InGa2AlO6 (R3), -1.5% biaxial strain in the (0001) plane by WC => calculated minimum direct band gap 2.606 eV
Sn2ZnF6 (Immm) by HSE06@PBE => calculated minimum direct band gap 4.567 eV
zinc-blende scandium nitride (F-43m, no. 216) by HSE06 hybrid DFT => calculated minimum direct band gap 3.613 eV; vs expt.: ScN (rock-salt, Fm-3m): smallest direct gap 2.1 eV
tetragonal Al4 Bi1 Sb3 (P-4m2, no. 115) by WC => calculated minimum direct band gap 0.703 eV
cubic cadmium gallium selenide (Fd-3m, no. 227), cell parameters taken from CdAl2Se4 by DFT (PBE) => calculated minimum direct band gap 0.407 eV; vs expt.: unstrained CdGa2Se4 (I-4): smallest direct gap 2.43 eV (direct, optical absorption)
rhombohedral Cs1 Li1 O6 Ta2 (R3m, no. 160) by PBE0@PBE => calculated minimum direct band gap 5.372 eV
cubic lanthanum gallate (Pm-3m, no. 221), 6 GPa by GW (G0W0@PBE) => calculated minimum direct band gap 4.821 eV; vs expt.: LaGaO3 (Pnma) at ambient pressure: band gap 4.4 eV
tetragonal ordered Ge2.5Si0.5N4 (I-4, no. 82) by DFT (PBE) => calculated minimum direct band gap 2.041 eV